Calculated properties

DFT-PBE predicts that Zr4CoAu [I422, no. 97] has an average volume per atom of 19.8 Å³/atom.

rVV10 predicts that CuGeSe2 [P4mm, no. 99] has an E_form of 0.00 eV/atom. In the lab, CuGeSe2 (phase not stated) shows a formation enthalpy of -129 kJ/mol (298 K, EMF).

DFT-PBEsol gives ZrTa3C4 [R-3m, no. 166] an E_form of -0.77 eV/atom.

PET-OMat-S (machine-learned potential) predicts that griceite (LiF) (+1.6% [001] uniaxial strain) has an average volume per atom of 8.4 Å³/atom. Experimentally, unstrained LiF (Fm-3m) has a volume of 8.17 Å³/atom (diffraction).

DFT-PBE gives CdSeO4 [Cmcm, no. 63] (uniaxial [100] strain of +2.25%, laterally clamped) an average nearest-neighbor distance ⟨dNN⟩ of 1.767 angstrom, a minimum first-shell coordination distance d_min of Cd of 2.246 angstrom and a maximum first-shell bond length around cadmium of 2.412 angstrom.

LAK gives HfTa4C5 [C2/m, no. 12] an average volume per atom of 11.6 Å³/atom.

PBE+D3(BJ) gives AlB3N4 [Imm2, no. 44] a theoretical Eg (direct) of 2.757 eV.

PET-OMat-S+D3(BJ) (machine-learned potential) gives YSc2N3 [P-3m1] (+1% uniaxial strain along [0001]) a lowest zone-centre optic mode frequency (negative when imaginary) of 148.3 cm⁻¹.